| Compound | Symmetry | Case | Method | Remark | Result | measured |
|---|---|---|---|---|---|---|
| L12 Fe3Pt | - | +1.2% equibiaxial strain in (110) | r2SCAN+rVV10 | - | V/N 12.9 Å³/atom | unstrained Fe3Pt (Pm-3m): volume 12.97 Å³/atom (diffraction) |
| BaAs3 | C2/m | +0.8% biaxial strain in the (001) plane | PET-OMAD-S (machine-learned potential) | - | strain energy per atom 0.734 meV per atom; average of the two in-plane principal stresses (tension taken as positive) 0.552 GPa | - |
| hexagonal TaNi5 | P-62m, no. 189 | - | EAM (force field) | - | V/N 11.6 Å³/atom | - |
| BeCd4S4Se | R3m | - | r²SCAN | - | calculated density 4.637 g/cm^3; mean NN distance 2.423 Å; a 4.041 Å; cell parameter along the c axis 50.59 Å; average Cd-site bond length (4 nearest neighbors) 2.543 Å | - |
| orthorhombic ordered InTe0.5S0.5 | Pmn21, no. 31 | [001] axis strained uniaxially by -1.2% | HSE | doubtful: the k-points may have missed a band edge, or a crossing of bands | calculated VBM–CBM gap 1.52 eV | - |
| trigonal MgCdSnS3 | P3m1, no. 156 | +1% biaxial strain parallel to (11-20), zero out-of-plane strain | HSE | - | calculated minimum direct band gap 1.781 eV; strain energy per atom 2.128 meV per atom; average of the two in-plane principal stresses (tension taken as positive) 1.596 GPa | - |
| hexagonal Sr2PdCuAs2 | P-6m2, no. 187 | - | r²SCAN | doubtful | resistivity ρ at 300 K 27.0 μΩ cm | - |
| trigonal ReMoS3Te | P3m1, no. 156 | - | HSE06+D3(BJ) | - | incompressibility 76 GPa | - |
| orthorhombic NbMo5 | Cmmm, no. 65 | same cell size and shape as VMo5 | r²SCAN | - | resistivity ρ at 300 K 4.8 μΩ cm | - |
| orthorhombic Mo | Cccm, no. 66 | - | r2SCAN+SOC | - | D(E) averaged from about 0.2 eV below to about 0.2 eV above E_F 1.020 states/eV per atom | - |
| monoclinic Ag2ZnSiO4 | Pc, no. 7 | [001] axis strained uniaxially by -1% | r²SCAN | - | lowest optical phonon frequency at Γ (imaginary shown as negative) 39.52 cm-1 | - |
| orthorhombic In6P5As | Pmm2, no. 25 | - | GFN1-xTB (tight binding) | without LO-TO splitting | highest phonon wavenumber at q = 0 (without LO–TO splitting) 348 cm-1 | - |
| monoclinic Se2F | C2/m, no. 12 | - | r2SCAN+D4 | doubtful: it includes the strain energy of another functional's geometry | E_f -0.58 eV/atom | - |
| CuZnHgBTe4 | I-4 | - | MS1 | - | direction-averaged hole mass m_h (harmonic mean) 0.149 m_e | - |
| trigonal Ga4N3As | P3m1, no. 156 | [1-100] axis strained uniaxially by -1.5% | r2SCAN+SOC | - | D(E) averaged from about 0.2 eV below to about 0.2 eV above E_F 0.093 states/eV per atom; strain energy per atom 1.819 meV per atom; uniaxial normal stress (compression negative) -2.795 GPa | - |
| Sr2ZnPAs | Cmc21 | - | r²SCAN | - | E_f -1.14 eV/atom | - |
| rhombohedral InSe | R-3m, no. 166 | - | rVV10 | - | lowest optical phonon frequency at Γ (imaginary shown as negative) 38.04 cm-1 | - |
| monoclinic KC2N2I | C2/m, no. 12 | - | GGA-PBEsol | - | V/N 25.0 Å³/atom | - |
| tetragonal LiAlSe2 | I-42d, no. 122 | - | r²SCAN | - | V/N 23.2 Å³/atom | - |
| SiGe | Pmma | +3% biaxial strain in the (010) plane | HSE | - | calculated minimum direct band gap 0.944 eV | - |
| monoclinic AuGe2 | C2/c, no. 15 | - | HSE | - | V/N 18.6 Å³/atom | - |
| trigonal Nb3VW2 | P3m1, no. 156 | - | RPA@r2SCAN | - | E_f 0.00 eV/atom | - |
| orthorhombic ZrPt2In | Pmmm, no. 47 | - | GGA-PBEsol | - | D(E) averaged from about 0.2 eV below to about 0.2 eV above E_F 0.552 states/eV per atom; mean carrier speed at the Fermi energy 4.071 10⁵ m/s; intraband plasma frequency ω_p (isotropic average) 4.083 eV; intraband plasma frequency ω_p (E ∥ ab) 4.400 eV; ħω_p,c 3.359 eV; direction-averaged resistivity scaling figure of merit (ρ_0λ) 15.60 10⁻¹⁶ Ω m² | - |
| monoclinic ordered In0.5Al0.25Ga0.25As0.5Sb0.5 | Pm, no. 6 | - | PET-OMAD-S (machine-learned potential) | without LO-TO splitting | highest phonon wavenumber at q = 0 (without LO–TO splitting) 324 cm-1 | - |
| tetragonal Zn4In3HgAl4 | I4mm, no. 107 | - | optPBE-vdW | - | mixing energy relative to ZnInAl and ZnHgAl in the P4/nmm structure 0.832 meV per atom | - |
| tetragonal Ag2InBS4 | I-4, no. 82 | +2% equibiaxial strain in (001) | r²SCAN | - | static dielectric constant 10.3 | - |
| rhombohedral Ti2InN | R3m, no. 160 | - | HSE | doubtful: it includes the strain energy of another functional's geometry | ΔE relative to P63/mmc 25.12 meV per atom | - |
| tetragonal ordered Y2Si0.5Ge0.5S | I-4m2, no. 119 | - | HSE | - | lowest optical phonon frequency at Γ (imaginary shown as negative) 101.2 cm-1 | - |
| tetragonal Mg3BN3 | P4/mmm, no. 123 | +1% equibiaxial strain in (001) | r²SCAN | - | a 3.108 Å; cell parameter along the c axis 7.819 Å; calculated density 2.765 g/cm^3; mean NN distance 1.750 Å; shortest Mg–neighbor distance in the first coordination shell 2.009 Å; longest center-to-vertex distance in the Mg coordination polyhedron 2.267 Å | Mg3BN3 (tetragonal, high-pressure phase): density 2.8 g/cm³ (calculated from lattice parameters) |
| monoclinic HfSe3 | P21/m, no. 11 | -1% equibiaxial strain in (001) | r2SCAN+D3(BJ) | - | longest center-to-vertex distance in the Hf coordination polyhedron 2.851 Å; ε_zz (z normal to the (001) plane) 0.502 % | - |
| TaW2Mo | Immm | at 16 GPa | EAM (force field) | - | V/N 15.4 Å³/atom | - |
| trigonal Cd5ZnSe3Te3 | P3m1, no. 156 | - | r²SCAN | - | a 4.429 Å; cell parameter along the c axis 21.82 Å; calculated density 5.587 g/cm^3; mean NN distance 2.655 Å | - |